Calculated properties

Q: What does DFT-r2SCAN give for a Mo-for-Mn substitution (site 1 of 2) in Mn$_{3}$Rh$_{2}$Se$_{8}$ (C2/m, No. 12) (1 in every 6 substituted) (remark: not the ground state)?
A: The average DOS within approximately ±0.4 eV of the Fermi level is 0.295 states/eV per atom, the spin polarization ratio near the Fermi energy is 55.61 %, the net spin magnetic moment per cell is 20.99 Bohr magnetons and the largest on-site spin moment is 4.457 Bohr magnetons.

Task: estimate the DFT-r2SCAN result for a Gd-for-Y substitution (next to 3 Si and 3 Te) in Y$_{8}$Si$_{3}$PTe$_{4}$ (R$\bar{3}$m, No. 166) (1 in every 16 substituted).
Answer: average DOS within approximately ±0.4 eV of the Fermi level 0.202 states/eV per atom, spin polarization ratio near the Fermi energy 1.25 %, net spin magnetic moment per cell 7.042 Bohr magnetons and largest on-site spin moment 7.090 Bohr magnetons

Q: What does HSEsol give for a neutral La-site vacancy (next to 1 Sb, 3 Se and 2 Sn) in La$_{4}$SnSbSe$_{2}$ (P2/m, No. 10) (32-atom supercell)?
A: The average DOS within approximately ±0.4 eV of the Fermi level is 0.274 states/eV per atom.

Task: estimate the DFT-PBEsol result for a neutral Mg vacancy in MgSc4Cu5 (P4/mmm) (40-atom cell).
Answer: average DOS within approximately ±0.4 eV of the Fermi level 0.782 states/eV per atom

Task: estimate the r2SCAN+D3(BJ) result for a Ca-for-Y substitution (next to 4 Au and 4 Ga) in Y$_{3}$Au$_{2}$Ga (P4/mmm, No. 123) (1 in every 12 substituted).
Answer: average DOS within approximately ±0.4 eV of the Fermi level 0.530 states/eV per atom

Q: What does HISS give for a neutral Se-site vacancy in ordered ScSe$_{0.25}$S$_{0.75}$ (Cmmm, No. 65) (32-atom supercell)?
A: The average DOS within approximately ±0.4 eV of the Fermi level is 0.382 states/eV per atom.

Q: What does TM give for La$_{2}$Pt$_{3}$Sn (P6$_{3}$/mmc, No. 194)?
A: The average DOS within approximately ±0.4 eV of the Fermi level is 0.707 states/eV per atom.

Q: What does TM give for V substituting for Au in A15 Ta3Au (Pm-3n) (12.5% V)?
A: The average DOS within approximately ±0.4 eV of the Fermi level is 1.012 states/eV per atom.

Q: What does SG4 give for an As-for-P substitution in PdWP$_{2}$ (P6$_{3}$/mmc, No. 194) (1 in every 16 substituted)?
A: The average DOS within approximately ±0.4 eV of the Fermi level is 0.298 states/eV per atom.

Q: What does DFT-HSE06 give for Sc$_{3}$Ni$_{2}$In$_{4}$ (P$\bar{6}$, No. 174)?
A: The average DOS within approximately ±0.4 eV of the Fermi level is 0.280 states/eV per atom.

Task: estimate the DFT-PBEsol result for A15 V3Pt (Pm-3n).
Answer: average DOS within approximately ±0.4 eV of the Fermi level 1.230 states/eV per atom

Q: What does DFT-HSE06 give for a Co-for-Ru substitution in Mg$_{3}$Ru$_{2}$Ga$_{3}$ (P$\bar{6}$2m, No. 189) (1 in every 6 substituted)?
A: The average DOS within approximately ±0.4 eV of the Fermi level is 0.371 states/eV per atom.

Q: What does DFT-PBEsol give for Sr2Cu7AgAs4 (C2/m) (close pair)?
A: The average DOS within approximately ±0.4 eV of the Fermi level is 0.253 states/eV per atom and the pair association energy (negative favors association) is 0.019 eV.

Task: estimate the r2SCAN+rVV10 result for neutral Cr on the Cu site in BaCuCrAs2 (I-4m2) (supercell size: 25 atoms).
Answer: average DOS within approximately ±0.4 eV of the Fermi level 0.398 states/eV per atom, spin polarization ratio near the Fermi energy 96.56 %, net spin magnetic moment per cell 20 Bohr magnetons and largest on-site spin moment 3.371 Bohr magnetons

Q: What does HSE12s give for a Zr-for-Hf substitution in HfNi$_{2}$B$_{2}$ (I4/mmm, No. 139) (1 in every 5 substituted)?
A: The average DOS within approximately ±0.4 eV of the Fermi level is 0.361 states/eV per atom.

Task: estimate the DFT-PBEsol result for a Cu-for-Zn substitution in PtAu$_{2}$Zn (P4mm, No. 99) (1 in every 8 substituted).
Answer: average DOS within approximately ±0.4 eV of the Fermi level 0.303 states/eV per atom

Task: estimate the DFT (LDA) result for CoNi$_{3}$Al$_{2}$ (P4mm, No. 99).
Answer: average DOS within approximately ±0.4 eV of the Fermi level 1.186 states/eV per atom and largest on-site spin moment 0.000 Bohr magnetons

Task: estimate the DFT-HSE06 result for Cu substituting for Pt (next to 8 Co, 2 Nb and 2 Ti) in Ti2NbCo6Pt3 (Pm) (1 in 6).
Answer: average DOS within approximately ±0.4 eV of the Fermi level 0.345 states/eV per atom, spin polarization ratio near the Fermi energy 11.11 %, net spin magnetic moment per cell 9.341 Bohr magnetons and largest on-site spin moment 1.871 Bohr magnetons

Task: estimate the MS-B86bl result for an In-for-Si substitution in W$_{4}$C$_{3}$Si (P6$_{3}$/mmc, No. 194) (doped with 16.7% indium).
Answer: average DOS within approximately ±0.4 eV of the Fermi level 0.493 states/eV per atom

Q: What does DFT-r2SCAN give for Mg$_{4}$Ag$_{3}$In (P4/mmm, No. 123)?
A: The average DOS within approximately ±0.4 eV of the Fermi level is 0.261 states/eV per atom.

Task: estimate the r2SCAN+rVV10 result for a Cu-for-Pd substitution in TiPd (P4/mmm, No. 123) (1 in every 16 substituted).
Answer: average DOS within approximately ±0.4 eV of the Fermi level 1.105 states/eV per atom

Q: What does DFT-HSE06 give for TaTi3C4 (Cmmm)?
A: The average DOS within approximately ±0.4 eV of the Fermi level is 0.178 states/eV per atom.

Q: What does r2SCAN+rVV10+SOC give for FeCoNi$_{4}$S$_{8}$ (I$\bar{4}$m2, No. 119)?
A: The average DOS within approximately ±0.4 eV of the Fermi level is 0.493 states/eV per atom.

Task: estimate the DFT-r2SCAN result for CaAgAu3P2 (Amm2).
Answer: average DOS within approximately ±0.4 eV of the Fermi level 0.177 states/eV per atom

Task: estimate the DFT-HSE06 result for a Ru-for-Nb substitution in NbCo$_{2}$ (Fd$\bar{3}$m, No. 227) (1 in every 8 substituted) (remark: doubtful: the cells may be in different spin or electronic states, so their differences needn't come from the stated change).
Answer: average DOS within approximately ±0.4 eV of the Fermi level 0.464 states/eV per atom and net spin magnetic moment per cell 35.17 Bohr magnetons

Q: What does DFT-r2SCAN give for a neutral Y vacancy (site 1 of 3) in Y5HfN6 (C2/m) (36-atom cell)?
A: The average DOS within approximately ±0.4 eV of the Fermi level is 0.014 states/eV per atom.

Task: estimate the LAK result for Mo$_{3}$Ga$_{2}$B$_{2}$ (Immm, No. 71).
Answer: average DOS within approximately ±0.4 eV of the Fermi level 0.611 states/eV per atom

Task: estimate the DFT-PBEsol result for a Mn-for-Ru substitution in Ti$_{3}$Ru$_{2}$Fe (P4/mmm, No. 123) (doped with 12.5% manganese) (remark: doubtful: the average over energy may be far from the value at the Fermi level itself, and can even change the other way).
Answer: average DOS within approximately ±0.4 eV of the Fermi level 0.389 states/eV per atom

Q: What does mBEEF give for a neutral Al-site vacancy in Sr$_{3}$AlO (Pm$\bar{3}$m, No. 221) (40-atom supercell)?
A: The average DOS within approximately ±0.4 eV of the Fermi level is 0.536 states/eV per atom.

Task: estimate the optB88-vdW result for RuAg$_{6}$Ir$_{2}$ (Immm, No. 71).
Answer: average DOS within approximately ±0.4 eV of the Fermi level 0.922 states/eV per atom

Measurements on Sr2LaFe3O9 (P-3c1) find an ordered moment of 2.53 μB (for Fe, 5 K, neutron powder diffraction).
Task: estimate the DFT-r2SCAN result for Sr$_{2}$LaFe$_{3}$O$_{9}$ (P$\bar{3}$m1, No. 164).
Answer: average DOS within approximately ±0.4 eV of the Fermi level 0.213 states/eV per atom, spin polarization ratio near the Fermi energy -10.59 % and largest on-site spin moment 3.410 Bohr magnetons

Q: What does DFT-r2SCAN give for SrScPd$_{2}$Al (I$\bar{4}$m2, No. 119)?
A: The average DOS within approximately ±0.4 eV of the Fermi level is 0.673 states/eV per atom.